zinc blende MgS
functional: r²SCAN+rVV10
average volume per atom: 22.5 Å^3/atom
measured: MgS (Fm-3m): volume 17.61 Å³/atom (diffraction)

ThReB$_{4}$ (space group Cmmm)
functional: r2SCAN
ρ: 11.46 g/cm^3
ΔE vs. competing phases: -17 meV/atom
cohesion energy: 6.91 eV per atom
density of states at the Fermi level: 0.21 per eV per atom

LaFeF6 (space group P3)
functional: r²SCAN+U
maximum local magnetic moment: 4.07 Bohr magnetons
saturation magnetisation μ_0M_s: 0.00 T
energy change from FM to the most stable non-FM ordering: -1 meV per magnetic atom

BaGeO$_{3}$ (space group P-1), gap: HSE06, wavelength: 589, thickness: 500
functional: r²SCAN+rVV10 with independent particles and HSE06's gap, at long wavelengths
static refractive index in the independent-particle approximation: 1.74
long-wavelength birefringence in the independent-particle approximation: 0.008
measured: BaGeO3 (hexagonal): refractive index 1.678 (at 589 nm, least principal value)